Simulation summary

According to DFT-PBE, InAl5N6 (R32) has a volume of 10.9 Å³ per atom.
At the MACE-MPA-0 (machine-learned potential) level, φ-AgIn2 (+3.6% biaxial (100) strain at constant perpendicular cell length) shows an energy relative to the unstrained cell of 15.47 meV/atom and a mean in-plane stress, positive in tension of 2.630 GPa.
At the DFT-PBE level, TbMn2OsSi4 (Cmcm) shows a volume of 14.4 Å³ per atom.
Experiment gives AgAlTe2 (I-42d) a volume of 29.31 Å³/atom (diffraction). At the PET-OMAD-S (machine-learned potential) level, chalcopyrite AgAlTe2 shows a volume of 30.0 Å³ per atom.
Experimentally, BaSrTi2O6 (alloy, Pm-3m) has a smallest direct gap of 3.96 eV (film, optical transmittance). At the GW (G₀W₀@PBE) level, BaSrTi2O6 (Pm) (4 GPa) shows a theoretical smallest direct gap of 3.952 eV.
At the DFT-PBE level, a 2D sheet of Nb2SnMoS8 (uniaxial strain of +3.2% parallel to the shortest primitive vector) shows a lattice constant a of 6.939 Å, a lattice constant b of 11.74 Å, a mean distance to the nearest neighbour of 2.468 Å, a height between the outermost atoms of 3.168 Å, a shortest distance from Mo to its first shell of neighbours of 2.420 Å and a longest distance from Mo to its first shell of neighbours of 2.489 Å.
According to PBE+U, Mn3Al2O6 (Cm) has an energy of formation of -2.52 eV per atom.
At the DFT-PBE level, Ni2GeSi (P2_1) ((001)-plane biaxial strain: -1.6%) shows a density of states within about 0.2 eV of the Fermi level of 0.372 states/eV per atom.
At the MACE-MPA-0 (machine-learned potential) level, CdHgSSe (P3m1) ([0001] axis strained uniaxially by +1.6%) shows a lowest optical phonon at the zone centre (negative if imaginary) of 29.17 cm⁻¹.
At the DFT (LDA) level, CsSe2O6 (Fd-3m) shows a theoretical band gap of 0.00 eV.
According to DFT-PBEsol, VNbCN (P3m1) (+3% biaxial strain in the (0001) plane, other dimensions held) has a density of states within about 0.2 eV of the Fermi level of 0.595 states/eV per atom, a mean Fermi velocity of 3.370 10⁵ m/s, an energy relative to the unstrained cell of 38.62 meV/atom and a mean in-plane stress, positive in tension of 20.16 GPa.
At the DFT-PBEsol level, Cd2SO (P4/mmm) shows a density of states within about 0.2 eV of the Fermi level of 0.013 states/eV per atom.
At the SevenNet-l3i5 (machine-learned potential) level, Zr2WTiSi4 (Pm) shows a lowest optical phonon at the zone centre (negative if imaginary) of 113.7 cm⁻¹.
According to B3PW91, BiSbTe3 (R3m) has a theoretical smallest direct gap of 0.644 eV.
At the AM05 level, MgZn3O4 (P3m1) ((11-20)-plane biaxial strain: -1.2%) shows a hole mass (harmonic mean over directions) of 0.809 m_e.
At the GW (G₀W₀@PBE) level, In2GaYN4 (Pm) (6 GPa) shows a theoretical smallest direct gap of 1.426 eV.